Calculated properties

With PBE, we obtain for cubic ScN (+4.5% biaxial strain in the (001) plane) (remark: without LO-TO splitting) a highest phonon wavenumber at q = 0 (without LO–TO splitting) of 358 cm⁻¹. In experiments on ScN (Fm-3m), the highest zone-centre phonon is 340.7 cm⁻¹ (film, spectroscopic ellipsometry).
With SevenNet-l3i5 (machine-learned potential), we obtain for GaAl2Sb3 [I-4m2, tetragonal] (remark: without LO-TO splitting) a highest phonon wavenumber at q = 0 (without LO–TO splitting) of 285 cm⁻¹.
With PET-MAD-S 1.6 (machine-learned potential), we obtain for LiNbO3 [R3m, rhombohedral] (remark: without LO-TO splitting) a highest phonon wavenumber at q = 0 (without LO–TO splitting) of 708 cm⁻¹. In the lab, LiNbO3 (R-3) shows a highest zone-centre phonon of 738 cm⁻¹ (powder, Raman scattering).
Calculations on Na2Ta2O3S3 [R3, rhombohedral] with SevenNet-l3i5 (machine-learned potential) (remark: without LO-TO splitting) yield a highest phonon wavenumber at q = 0 (without LO–TO splitting) of 718 cm⁻¹.
With Stillinger-Weber (force field), we obtain for Zn3S2Se [P3m1, trigonal] (at 1.5 GPa) (remark: without LO-TO splitting) a highest phonon wavenumber at q = 0 (without LO–TO splitting) of 469 cm⁻¹.
Calculations on NaCdC12 [P6/mmm, hexagonal] with GFN1-xTB (tight binding) (remark: without LO-TO splitting) yield a highest phonon wavenumber at q = 0 (without LO–TO splitting) of 1427 cm⁻¹.
Calculations on ordered AlTe0.5Se0.25S0.25 [P3m1, trigonal] with PET-OMat-S+D3(BJ) (machine-learned potential) (remark: without LO-TO splitting) yield a highest phonon wavenumber at q = 0 (without LO–TO splitting) of 441 cm⁻¹.
With PBE, we obtain for otavite (CdCO3) (remark: without LO-TO splitting) a highest phonon wavenumber at q = 0 (without LO–TO splitting) of 1354 cm⁻¹. When it is measured, the highest zone-centre phonon is 1393 cm⁻¹ (powder, Raman at ambient conditions).
Calculations on Zn3BiPAs2 [P-6m2, hexagonal] with PET-MAD-S 1.6 (machine-learned potential) (remark: without LO-TO splitting) yield a highest phonon wavenumber at q = 0 (without LO–TO splitting) of 334 cm⁻¹.
With PET-OMAD-S (machine-learned potential), we obtain for ordered W0.5Mo0.5O3 [Fm-3m, cubic] (remark: without LO-TO splitting) a highest phonon wavenumber at q = 0 (without LO–TO splitting) of 1001 cm⁻¹.
With PET-MAD-S 1.6 (machine-learned potential), we obtain for Mg7SeSTe5 [Cm, monoclinic] (remark: without LO-TO splitting) a highest phonon wavenumber at q = 0 (without LO–TO splitting) of 330 cm⁻¹.
Calculations on a two-dimensional (2D) nanosheet of PdPtSe2S2 (+0.75% uniaxial strain along a shortest lattice vector) with PET-OMAD-S+D3(BJ) (machine-learned potential) (remark: without LO-TO splitting) yield a highest phonon wavenumber at q = 0 (without LO–TO splitting) of 426 cm⁻¹.
With PBEsol, we obtain for YLi2B2C [I4/mmm] (remark: without LO-TO splitting) a highest phonon wavenumber at q = 0 (without LO–TO splitting) of 1404 cm⁻¹.
With PET-OMat-S (machine-learned potential), we obtain for CoZnCr4O8 [F-43m, cubic] (remark: without LO-TO splitting) a highest phonon wavenumber at q = 0 (without LO–TO splitting) of 647 cm⁻¹.
Calculations on CLYC (Cs2LiYCl6) (+2% uniaxial strain along [110]) with r2SCAN (remark: without LO-TO splitting) yield a highest phonon wavenumber at q = 0 (without LO–TO splitting) of 279 cm⁻¹.
With PBEsol, we obtain for YTaO4 [P2_1, monoclinic] (remark: without LO-TO splitting) a highest phonon wavenumber at q = 0 (without LO–TO splitting) of 782 cm⁻¹. Experiment gives YTaO4 (C2/c) a highest zone-centre phonon of 825 cm⁻¹ (powder, Raman at room temperature).
Calculations on NbInS2 [P-6m2, hexagonal] with MACE-MPA-0 (machine-learned potential) (remark: without LO-TO splitting) yield a highest phonon wavenumber at q = 0 (without LO–TO splitting) of 381 cm⁻¹.
With PBEsol, we obtain for ordered Si0.5Sn0.5 [Fmmm, orthorhombic] (remark: without LO-TO splitting) a highest phonon wavenumber at q = 0 (without LO–TO splitting) of 412 cm⁻¹.
Calculations on Nb3Mo3CoAg [R3, rhombohedral] with MACE-MPA-0 (machine-learned potential) (remark: without LO-TO splitting) yield a highest phonon wavenumber at q = 0 (without LO–TO splitting) of 209 cm⁻¹.
Calculations on ordered Hf0.25Ti0.75 [P4/mmm, tetragonal] (+6.75% shear strain between [110] and [001]) with PET-OMAD-S (machine-learned potential) (remark: without LO-TO splitting) yield a highest phonon wavenumber at q = 0 (without LO–TO splitting) of 236 cm⁻¹.
With PBE, we obtain for α-MnS (remark: not the ground state; without LO-TO splitting) a highest phonon wavenumber at q = 0 (without LO–TO splitting) of 233 cm⁻¹. In experiments on it, the highest zone-centre phonon is 185 cm⁻¹ (rock salt, infrared reflectance).
Calculations on LiF [Fm-3m, cubic] (+1.6% uniaxial strain along [001], other dimensions held) with PBEsol (remark: without LO-TO splitting) yield a highest phonon wavenumber at q = 0 (without LO–TO splitting) of 308 cm⁻¹. Experimentally, unstrained LiF (Fm-3m) has a highest zone-centre phonon of 305.2 cm⁻¹.
Calculations on Zn2SbAsO7 [C2/m] with SevenNet-l3i5 (machine-learned potential) (remark: without LO-TO splitting) yield a highest phonon wavenumber at q = 0 (without LO–TO splitting) of 860 cm⁻¹.
Calculations on LaYO3 [P3m1] (-1.2% uniaxial strain along [1-100]) with PBE (remark: without LO-TO splitting) yield a highest phonon wavenumber at q = 0 (without LO–TO splitting) of 479 cm⁻¹.
Calculations on MgAgZn2 [Fm-3m, cubic] with PET-MAD-S 1.6 (machine-learned potential) (remark: without LO-TO splitting) yield a highest phonon wavenumber at q = 0 (without LO–TO splitting) of 250 cm⁻¹.
Calculations on α-quartz SiO2 (+2% biaxial strain in the (0001) plane) with PBE (remark: without LO-TO splitting) yield a highest phonon wavenumber at q = 0 (without LO–TO splitting) of 1142 cm⁻¹. Experiment gives unstrained SiO2 (P3221) a highest zone-centre phonon of 1157 cm⁻¹ (1.5 K, infrared reflectivity fit).
Calculations on CdS [P6_3mc, hexagonal] (on the lattice of CdSe) with r2SCAN+SOC (remark: without LO-TO splitting) yield a highest phonon wavenumber at q = 0 (without LO–TO splitting) of 246 cm⁻¹. Experiment gives CdS (F-43m) a highest zone-centre phonon of 246 cm⁻¹ (film, 4.1 nm, 100 K, in situ resonant Raman).
With PBE, we obtain for LuBi2O4Cl [P4/mmm, tetragonal] (-1% biaxial strain in the (001) plane) (remark: without LO-TO splitting) a highest phonon wavenumber at q = 0 (without LO–TO splitting) of 545 cm⁻¹.
Calculations on In4Al2PSb5 [P3m1, trigonal] with SevenNet-0 (machine-learned potential) (remark: without LO-TO splitting) yield a highest phonon wavenumber at q = 0 (without LO–TO splitting) of 309 cm⁻¹.
Calculations on Ca2PbZrO6 [Fm-3m, cubic] with PBE (remark: without LO-TO splitting) yield a highest phonon wavenumber at q = 0 (without LO–TO splitting) of 803 cm⁻¹.
Calculations on ScAlN2 [P4/mmm] (+2% uniaxial strain along [100]) with rSCAN (remark: without LO-TO splitting) yield a highest phonon wavenumber at q = 0 (without LO–TO splitting) of 664 cm⁻¹.
With LDA, we obtain for P [Cmce, orthorhombic] (+1% biaxial strain in the (010) plane) (remark: without LO-TO splitting) a highest phonon wavenumber at q = 0 (without LO–TO splitting) of 448 cm⁻¹. As measured, unstrained P (orthorhombic A17 black phosphorus, Cmce) has a highest zone-centre phonon of 467 cm⁻¹ (Raman).